[PET-OMAD-S (machine-learned potential)] monoclinic GaAl5Sb6 in #6: volume per atom = 29 Å³/atom
[rVV10] rock-salt ThC: second-order elastic constant C44 = 78.45 GPa, Poisson's ratio (Voigt–Reuss–Hill average) = 0.269, isotropic aggregate VP = 4.717 km s⁻¹, isotropic aggregate VS = 2.651 km s⁻¹, ΘD (elastic) = 325.7 K [experimental value: Debye temperature = 262 K (calorimetric, heat capacity)]
[r2SCAN] orthorhombic SrCaTi2O6 in #38: volume per atom = 12 Å³/atom
[GFN1-xTB (tight binding)] 2H-SiC in P63mc, +1.6% biaxial strain in the (10-10) plane: hole effective mass (harmonic mean over directions) = 1.023 mₑ, ΔE vs. the undeformed cell = 8.096 meV/atom, average in-plane normal stress (+ tensile, − compressive) = 7.047 GPa [experimental value: unstrained SiC (α, hexagonal, P63mc): hole mass = 1 m_e]
[MACE-MPA-0+D3(BJ) (machine-learned potential)] LiBiO3 in R-3c: E_f = -1.4 eV atom⁻¹
[PBE] W: second-order elastic constant C44 = 145.3 GPa, Poisson's ratio (Voigt–Reuss–Hill average) = 0.288, isotropic aggregate VP = 5.162 km s⁻¹, isotropic aggregate VS = 2.815 km s⁻¹, ΘD (elastic) = 370.0 K [experimental value: C44 = 151 GPa (bcc, single crystal, 298 K), Poisson's ratio = 0.28 (bcc), longitudinal speed of sound = 5.41 km/s (polycrystal, drawn), transverse speed of sound = 2870 m/s, or 2.87 km/s (bcc), Debye temperature = 383 K (compiled low-temperature limit)]
[r2SCAN] MoSi2-type Hf2Cu in #139, (001) plane strained biaxially by -1.6%: density of states within about 0.2 eV of the Fermi energy = 0.450 states/eV per atom, average Fermi velocity = 4.200 10⁵ m/s, ΔE vs. the undeformed cell = 5.511 meV/atom, average in-plane normal stress (+ tensile, − compressive) = -2.921 GPa
[MACE-MPA-0 (machine-learned potential)] Li2NiIn in F-43m: min. optical phonon freq. at Γ (imag. as negative) = 140.9 1/cm
[PET-MAD-S 1.6 (machine-learned potential)] cubic AlF3 in #221, under biaxial strain of -3% in the (001) plane, other dimensions fixed: ΔE vs. the undeformed cell = 25.28 meV/atom, average in-plane normal stress (+ tensile, − compressive) = -12.60 GPa
[optB88-vdW] trigonal WSSe in #164, (0001) plane strained biaxially by +1.2%: calculated direct band gap = 1.569 eV [experimental value: WSSe (alloy, P63/mmc): optical gap = 1.77 eV (1 layer, micro-photoluminescence peak)]
[PET-OMat-S (machine-learned potential)] Cs2NaYCl6 in Fm-3m: volume per atom = 32 Å³/atom [experimental value: volume = 30.97 Å³/atom (diffraction)]
[PBEsol] cubic ZrCoBi in #216, -1.5% [001] uniaxial strain: density ρ = 10.39 g/cm³, average distance from each atom to its closest neighbor = 2.651 Å, shortest center-to-vertex distance in the Co coordination polyhedron = 2.651 Å, longest center-to-vertex distance in the Co coordination polyhedron = 2.651 Å, average Poisson strain = 0.325 %